Computed values

- ζ-Fe2N-type V₂C: AM05 volume 10.6 Å³/atom; vs experimental value: volume = 10.99 Å³/atom (diffraction)
- tetragonal NdTe₂ in P4/nmm: PBE0 volume 30.6 Å³/atom; vs experimental value: volume = 29.30 Å³/atom (diffraction)
- TaCl5 in C2/m: r2SCAN meta-GGA volume 28.6 Å³/atom; vs experimental value: volume = 26.38 Å³/atom (193 K, diffraction)
- thortveitite-type Mn₂P₂O₇: r²SCAN0 volume 11.3 Å³/atom; vs experimental value: volume = 11.45 Å³/atom (diffraction)